First-principles data

SbP5 (Cm) | r2SCAN+D3(BJ) | unit-cell parameter a: 13.08 Å | unit-cell parameter b: 3.500 Å | unit cell dimension c: 5.657 Å
Sn$_3$Si$_6$C (Imm2, orthorhombic) | DFT-r2SCAN | unit-cell parameter a: 3.913 Å | unit-cell parameter b: 3.923 Å | unit cell dimension c: 28.38 Å | volumetric mass density: 4.091 g/cm3 | avg. NN distance r$_{NN}$: 2.344 Å | minimum nearest-neighbour distance: 2.135 Å
La$_4$Pt (I4/m, tetragonal), $\mathrm{Ag_{Pt}}$, 1-in-5 replacement | DFT-r2SCAN | unit-cell parameter a: 9.320 Å | unit cell dimension c: 3.797 Å | ⟨d$_{NN}$⟩ (dopant site, 8-fold coordination): 3.241 Å | ΔV/V (per-atom volumes): -0.011 %
Sr2Rh3PtGa4 (P-4m2), Sn substituting for Ga (site 2 of 3), 1 in 16 | DFT-r2SCAN | unit-cell parameter a: 4.324 Å | unit cell dimension c: 10.30 Å | ⟨d$_{NN}$⟩ (dopant site, 4-fold coordination): 2.632 Å | ΔV/V (per-atom volumes): 0.944 %
Ba$_2$Au$_3$Si (Pmm2, orthorhombic) | DFT-r2SCAN | unit-cell parameter a: 4.549 Å | unit-cell parameter b: 4.592 Å | unit cell dimension c: 8.004 Å
Cs$_2$PdSb$_2$ (Cmcm, orthorhombic) | DFT-HSE06 | unit-cell parameter a: 7.756 Å | unit-cell parameter b: 15.18 Å | unit cell dimension c: 6.872 Å | volumetric mass density: 5.056 g/cm3 | avg. NN distance r$_{NN}$: 3.084 Å | minimum nearest-neighbour distance: 2.670 Å
zinc-blende ZnS (F$\bar{4}$3m, cubic), $\mathrm{Au_{Zn}}$, 3.7% Au-doped | DFT-r2SCAN | unit-cell parameter a: 5.399 Å | ⟨d$_{NN}$⟩ (dopant site, 4-fold coordination): 2.452 Å | ΔV/V (per-atom volumes): 0.554 %
AlB2-type NbB$_2$, $\mathrm{Al_{B}}$, 6.25% Al-doped | DFT-r2SCAN | unit-cell parameter a: 3.168 Å | unit cell dimension c: 3.335 Å | ⟨d$_{NN}$⟩ (dopant site, 3-fold coordination): 1.996 Å | ΔV/V (per-atom volumes): 4.697 %
Cs3RbHg2Sn2 (Pm), Ba substituting for Rb, 1 in 4 | DFT-r2SCAN | unit-cell parameter a: 6.879 Å | unit-cell parameter b: 7.006 Å | unit cell dimension c: 7.825 Å | ⟨d$_{NN}$⟩ (dopant site, 15-fold coordination): 4.331 Å | ΔV/V (per-atom volumes): -1.900 %
ilmenite NiTiO3 (R-3), Al substituting for Ti, 1 in 8 | DFT-r2SCAN (remark: not the ground state) | unit-cell parameter a: 5.000 Å | unit cell dimension c: 13.64 Å | ⟨d$_{NN}$⟩ (dopant site, 6-fold coordination): 1.946 Å | ΔV/V (per-atom volumes): -1.554 %
Sc2BiO2 (I4/mmm) | DFT-r2SCAN | unit-cell parameter a: 3.658 Å | unit cell dimension c: 12.79 Å | volumetric mass density: 6.418 g/cm3 | avg. NN distance r$_{NN}$: 2.342 Å | minimum nearest-neighbour distance: 2.076 Å
AgNCO (P2$_1$/m, monoclinic), $\mathrm{Ta_{Ag}}$, 1-in-8 replacement | r2SCAN+D3(BJ) | unit-cell parameter a: 3.194 Å | unit-cell parameter b: 6.170 Å | unit cell dimension c: 6.164 Å | ⟨d$_{NN}$⟩ (dopant site, 2-fold coordination): 2.004 Å | ΔV/V (per-atom volumes): 6.319 %
Sc$_3$Zn$_2$Ga (P$\bar{3}$m1, trigonal), $\mathrm{Zr_{Sc}}$ (8-fold site), 1-in-18 replacement | DFT-r2SCAN | unit-cell parameter a: 4.711 Å | unit cell dimension c: 5.772 Å | ⟨d$_{NN}$⟩ (dopant site, 8-fold coordination): 2.883 Å | ΔV/V (per-atom volumes): -0.078 %
Pb$_4$MgS$_3$Se$_2$ (I4mm, tetragonal) | DFT-HSE06 | unit-cell parameter a: 4.212 Å | unit cell dimension c: 29.73 Å | volumetric mass density: 6.974 g/cm3 | avg. NN distance r$_{NN}$: 2.740 Å | average nearest-neighbor distance for sulfur atoms: 2.694 Å
Ti$_2$Sn (P6$_3$/mmc, hexagonal), $\mathrm{Lu_{Ti}}$ (11-fold site), 25% Lu-doped | DFT-r2SCAN | unit-cell parameter a: 4.869 Å | unit cell dimension c: 5.826 Å | ⟨d$_{NN}$⟩ (dopant site, 11-fold coordination): 3.055 Å | ΔV/V (per-atom volumes): 9.865 %
ZrSn$_4$S$_2$Se$_8$ (P3m1, trigonal) | r2SCAN+D3(BJ) | unit-cell parameter a: 3.790 Å | unit cell dimension c: 30.82 Å
Cu$_4$GaGe (Imma, orthorhombic), $\mathrm{Pt_{Cu}}$ (next to 7 Cu, 4 Ga and 1 Ge), 3.12% Pt-doped | DFT-r2SCAN (remark: doubtful: the cells may differ in a second way, such as a distortion that only some of them made, so their differences needn't come from the stated change) | unit-cell parameter a: 4.214 Å | unit-cell parameter b: 15.68 Å | unit cell dimension c: 4.725 Å | ⟨d$_{NN}$⟩ (dopant site, 12-fold coordination): 2.650 Å | ΔV/V (per-atom volumes): 1.133 %
beta-cristobalite-type GeO$_2$ (I$\bar{4}$2d, tetragonal) | DFT-HSE06 (remark: doubtful: two programs disagree under PBEsol) | unit-cell parameter a: 5.124 Å | avg. NN distance r$_{NN}$: 1.737 Å | average distance from Ge to its 4 nearest neighbors: 1.737 Å
In$_3$PAsSb (Pm, monoclinic), $\mathrm{Cd_{In}}$ (site 1 of 6), 8.33% Cd-doped | DFT-r2SCAN | unit-cell parameter a: 7.615 Å | unit-cell parameter b: 4.321 Å | unit cell dimension c: 10.75 Å | ⟨d$_{NN}$⟩ (dopant site, 4-fold coordination): 2.644 Å | ΔV/V (per-atom volumes): -0.628 %
Ba$_2$PtSi (Amm2, orthorhombic), $\mathrm{Sr_{Ba}}$ (next to 6 Ba, 3 Pt and 4 Si), 1-in-16 replacement | DFT-r2SCAN | unit-cell parameter a: 4.517 Å | unit-cell parameter b: 5.113 Å | unit cell dimension c: 10.81 Å | ⟨d$_{NN}$⟩ (dopant site, 13-fold coordination): 3.701 Å | ΔV/V (per-atom volumes): -0.570 %
PtSiSb (Pbca, orthorhombic) | DFT-r2SCAN | unit-cell parameter a: 6.357 Å | unit-cell parameter b: 6.375 Å | unit cell dimension c: 11.55 Å [measured: a = 6.313, b = 6.335, c = 11.395 Å (diffraction, on the paper's own axes)]
Na$_3$InP$_2$ (P2$_1$/c, monoclinic), $\mathrm{Sn_{In}}$ (site 1 of 2), 1-in-8 replacement | DFT-r2SCAN | unit-cell parameter a: 9.438 Å | unit-cell parameter b: 7.343 Å | unit cell dimension c: 15.35 Å | ⟨d$_{NN}$⟩ (dopant site, 4-fold coordination): 2.652 Å | ΔV/V (per-atom volumes): 0.834 %
Mn$_2$SCl$_2$ (C2/m, monoclinic) | r2SCAN+rVV10 | unit-cell parameter a: 6.308 Å | unit-cell parameter b: 3.652 Å | unit cell dimension c: 8.795 Å
Ba4SrAu (P21/m), Pd substituting for Au, 1 in 4 | DFT-r2SCAN | unit-cell parameter a: 7.125 Å | unit-cell parameter b: 8.683 Å | unit cell dimension c: 10.61 Å | ⟨d$_{NN}$⟩ (dopant site, 6-fold coordination): 3.264 Å | ΔV/V (per-atom volumes): -0.553 %